First-principles data

compound  symmetry  system  functional  remark  result  measured
monoclinic Co₂P₂SSe  P2₁  -  PBEsol  -  volume 13.4 Å³ per atom  -
Y6AlGaN2  Fm-3m  +6.75% shear strain between [110] and [001]  r2SCAN  without LO-TO splitting  top optical phonon 441 cm⁻¹  -
MnP-type NiSi  -  -  HSE03  -  calculated band gap 0.00 eV  band gap = 0 eV (metallic, no gap)
TaGe2  P6222  at 10 GPa  PET-OMAD-S (machine-learned potential)  -  volume 14.9 Å³ per atom  TaGe2 (P6222) at ambient pressure: volume = 15.79 Å³/atom (diffraction)